We ran PBEsol on the (110) surface of NpCl4 (I41/amd, #141) (slab thickness = 14.5 Å) (remark: doubtful) and found that its DOS near EF (about ±0.2 eV) is 1.318 states/eV per atom and its spin polarisation in the vicinity of the Fermi level is 100 %.
We ran HSE06 on P substituting for B (site 1 of 5) in MgB7 (C2/m) (1 in 56) and found that its calculated maximum gap around the Fermi energy is 0.990 eV and its calculated energy gap between occupied and unoccupied states is 0.526 eV. In the lab, undoped MgB7 (Imma) shows a band gap of 1.9 eV (single crystal, UV-vis spectroscopy).